Computed values

crystal  space group  functional  remark  highest optical phonon frequency at Γ [cm^-1]  experimental value
Ba2BiCl  R-3m, rhombohedral  r²SCAN+rVV10  without LO-TO splitting  115  -
Tl2HgSnSe4  I-42m  r²SCAN+rVV10  without LO-TO splitting  237  -
Sr2YSbO6  Fm-3m, cubic  r2SCAN  without LO-TO splitting  819  -
trigonal Rb2GeF6  -  r2SCAN  without LO-TO splitting  603  -
K3CoF6  Fm-3m, cubic  r2SCAN  without LO-TO splitting  581  -
BeSe  P63/mmc, hexagonal  HSE06  without LO-TO splitting  525  BeSe (F-43m): highest zone-centre phonon = 501 cm⁻¹ (film, Raman scattering)
ZnSnF6  Fm-3m, cubic  PBEsol  without LO-TO splitting  629  -
Ca2BiCl  R-3m  r²SCAN+rVV10  without LO-TO splitting  203  -
CaSnF6  Fm-3m, cubic  r2SCAN  without LO-TO splitting  629  -
Sr2YBiO6  Fm-3m, cubic  r2SCAN  without LO-TO splitting  771  -
LaCuZnP2  P3m1, trigonal  r2SCAN  without LO-TO splitting  331  -